Simulation summary

According to MACE-MPA-0 (machine-learned potential), ordered Cd0.5Zn0.5S0.5Se0.5 (space group Pmc2_1) (ε_[010] = +2.4%, uniaxial) has a cell volume per atom of 25 Å3/atom.
At the DFT-LDA level, MoSSe (space group P-6m2) shows a cell volume per atom of 18 Å3/atom.
At the r2SCAN meta-GGA level, WIr3O8 (space group P2/m) shows a cell volume per atom of 11 Å3/atom.
At the GGA-PBEsol level, Ni4Ti3Al (space group Im-3m) shows a cell volume per atom of 13 Å3/atom.
At the r2SCAN meta-GGA level, BC8 Ge (biaxial ε_∥ = +1.5%, (110) plane) shows a cell volume per atom of 22 Å3/atom. Measurements on unstrained Ge (Fd-3m) find a volume of 22.63 Å³/atom (diffraction).
According to GFN1-xTB (tight binding), ordered Ge0.4Si0.6 (space group R-3m) has a cell volume per atom of 23 Å3/atom.
According to PET-OMat-S (machine-learned potential), rutile-type FeF2 (ε_[100] = +1%, uniaxial) has a cell volume per atom of 13 Å3/atom. Experimentally, unstrained FeF2 (P42/mnm) has a volume of 12.17 Å³/atom (diffraction).
According to r2SCAN meta-GGA, ordered InP0.4As0.6 (space group Imm2) has a cell volume per atom of 27 Å3/atom.
At the PET-MAD-S 1.6 (machine-learned potential) level, Ru (biaxial ε_∥ = +2.25%, (0001) plane) shows a cell volume per atom of 14 Å3/atom. As measured, unstrained Ru (P63/mmc) has a volume of 13.57 Å³/atom (diffraction).
At the PET-MAD-S 1.6 (machine-learned potential) level, MgHg2ZnO4 (space group Pmmm) (at 3 GPa) shows a cell volume per atom of 12 Å3/atom.
At the PET-OMat-S (machine-learned potential) level, NaCl-type NaH (biaxial ε_∥ = +1%, (001) plane) shows a cell volume per atom of 14 Å3/atom. In experiments on unstrained NaH (Fm-3m), the volume is 14.53 Å³/atom (diffraction).
At the MACE-MPA-0 (machine-learned potential) level, SnWO5 (space group Amm2) (biaxial ε_∥ = -1%, (010) plane) shows a cell volume per atom of 14 Å3/atom.